First-principles data

vacancy-ordered double perovskite Rb2TeBr6 [Fm-3m], on the r2SCAN+rVV10 structure; G0W0 from HSE06; calculated least direct gap: 3.80 eV
BaB6 [Pm-3m]; BLYP; isotropic shear modulus: 124 GPa; isotropic Young's modulus: 286 GPa; isotropic Poisson's ratio: 0.152; elastic constant C11: 357 GPa; elastic constant C12: 26.6 GPa; elastic constant C13: 26.6 GPa [experimental value: Young's modulus = 385 GPa (CaB6 type)]
GdVO4 [I4_1/amd]; BLYP; elastic constant C33: 269 GPa; elastic constant C44: 41.3 GPa; elastic constant C66: 16.5 GPa
HgSb4S8 [C2/c]; PBE+D3; static dielectric constant: 91.7 [experimental value: static permittivity = 105 (livingstonite, along c, 295 K, at 10 GHz, varies 90-125 between specimens)]
Y3Ga5O12 [Ia-3d], on the r2SCAN structure; an optimally tuned hybrid with spin-orbit coupling; calculated band gap: 6.24 eV [experimental value: optical gap = 5.93 eV (8 K, host exciton peak)]
KI [Fm-3m], on the r2SCAN+rVV10 structure; PBEsol with ACBN0's U's; calculated band gap: 6.06 eV [experimental value: band gap = 6.2 eV (B1 (NaCl-type))]
celestine (SrSO4) [Pnma]; DFT (PBE); calculated least direct gap: 5.97 eV
cubic Y2O3 [Ia-3]; optB86b-vdW; formation energy: -3.79 eV/atom [experimental value: formation enthalpy = -1906 kJ/mol (298 K)]
spinel ZnCr2O4; SCAN; elastic constant C33: 292 GPa; elastic constant C44: 95.9 GPa; elastic constant C66: 95.9 GPa
C15 ScIr2; DFT (PBE); formation energy: -0.74 eV/atom [experimental value: formation enthalpy = -199 kJ/mol (by direct synthesis calorimetry)]
Ba2YGaTe5 [Cmc2_1]; rVV10; formation energy: -1.31 eV/atom
CaNb2O6 [Pbcn]; SCAN; formation energy: -3.15 eV/atom [experimental value: formation enthalpy = -2664 kJ/mol (powder, 298.15 K)]
Ti2AlN [P63/mmc]; vdW-DF2; formation energy: -1.12 eV/atom
MgGa2S4 [C2/c]; B3LYP; volume: 22.2 Å³/atom [experimental value: volume = 20.81 Å³/atom (diffraction)]
full-Heusler Ru2MnSi; rev-vdW-DF2 (remark: in its own antiferromagnetic order); magnetic moment: 0.00 μB/atom
Y5Si3 [P6_3/mcm]; rev-vdW-DF2; volume: 24.3 Å³/atom
NaYTe4O10 [P4_2/nbc], on the r2SCAN structure; HSE06 with spin-orbit coupling; calculated band gap: 4.46 eV
Ba3Tb2P4S16 [Pbcn], on the r2SCAN structure; r2SCANh (remark: 4f levels left out); calculated band gap: 3.36 eV
Be3Al2Si6O18 [P6/mcc]; HSE06+D3; isotropic shear modulus: 79.0 GPa; isotropic Young's modulus: 208 GPa; isotropic Poisson's ratio: 0.318; elastic constant C11: 318 GPa; elastic constant C12: 137 GPa; elastic constant C13: 128 GPa [experimental value: shear modulus = 78.76 GPa (beryl, single crystal, 298 K, sample of density 2.724 g/cm3, Hill average from single-crystal elastic constants, ultrasonic pulse), Poisson's ratio = 0.309 (beryl, single crystal, 298 K, sample of density 2.698 g/cm3, Hill average from single-crystal elastic constants, ultrasonic pulse), C11 = 290 GPa (beryl), C12 = 128.9 GPa (hexagonal, single crystal, 298 K), C13 = 118.5 GPa (hexagonal, single crystal, 298 K)]
GaF3 [R-3c]; r2SCANh; volume: 11.4 Å³/atom [experimental value: volume = 11.77 Å³/atom (293 K, diffraction)]
Rb2CuVS4 [Fddd]; rev-vdW-DF2; lattice constant a: 5.422 Å; lattice constant b: 13.236 Å; lattice constant c: 23.216 Å [experimental value: a = 5.448, b = 13.31, c = 23.431 Å (293 K, diffraction, on the paper's own axes)]
delafossite PdCrO2; rVV10; lattice constant a: 2.943 Å; lattice constant c: 18.470 Å [experimental value: a = 2.923, c = 18.093 Å (delafossite, 300 K, hexagonal setting, synchrotron X-ray powder diffraction)]
EuCd2P2 [P-3m1]; BEEF-vdW; volume: 24.0 Å³/atom
B2 HfCo [Pm-3m]; MACE-MPA-0 (a learned potential that was trained on PBE), at its own relaxed structure and not DFT's; formation energy: -0.39 eV/atom [experimental value: formation enthalpy = -85.6 kJ/mol, or -0.4436 eV/atom (298 K, direct synthesis calorimetry)]
SmBiW2O9 [Pnma]; RPBE; formation energy: -2.18 eV/atom
LuCd4O(BO3)3 [Cm]; HSE06+D3; formation energy: -2.13 eV/atom
PrNi5 [P6/mmm]; DFT (PBEsol); volume: 13.6 Å³/atom [experimental value: volume = 14.17 Å³/atom (diffraction)]
ferroelectric LiNbO3 [R3c]; PBE0; volume: 10.5 Å³/atom [experimental value: volume = 10.62 Å³/atom (diffraction)]
chalcopyrite ZnGeP2 [I-42d]; DFT (LDA) (remark: without LO-TO splitting); highest zone-center phonon: 393 cm-1 [experimental value: highest zone-centre phonon = 399 cm⁻¹ (optical phonon spectroscopy)]
Pb4(BO3)2(SO4) [P2_1/c]; PBE+D3; lattice constant a: 6.978 Å; lattice constant b: 16.034 Å; lattice constant c: 9.661 Å; cell angle β: 110.33 degrees
CsInCl3 [I4/m]; r2SCAN0; calculated least direct gap: 3.94 eV [experimental value: optical gap = 2.9 eV (charge-ordered distorted double perovskite, 300 K, optical absorbance in diamond anvil cell)]
CaZn2 [Imma]; RPBE; lattice constant a: 4.653 Å; lattice constant b: 7.485 Å; lattice constant c: 7.723 Å [experimental value: a = 4.591, b = 7.337, c = 7.667 Å (on the paper's own axes)]